Benchmark for NaLiHSiB3O8 (P21/c)

Volume. Calculations give 10.14 Å³/atom with PBEsol, at 300 K with vibrations, on the crystal relaxed again in that, 9.85 Å³/atom with vdW-DF3-opt2, 9.43 Å³/atom with LDA, 10.28 Å³/atom with PBE, 9.97 Å³/atom with PBE0, 10.26 Å³/atom with BEEF-vdW, 9.7 Å³/atom with r2SCAN+D3, 9.73 Å³/atom with r2SCAN+D4, 9.94 Å³/atom with PBE+D3, 10.76 Å³/atom with RPBE, 9.85 Å³/atom with r²SCAN, 9.91 Å³/atom with optB88-vdW, 9.93 Å³/atom with PBEsol and 9.98 Å³/atom with HSE06. Experiment gives 9.90 Å³/atom (298 K, diffraction).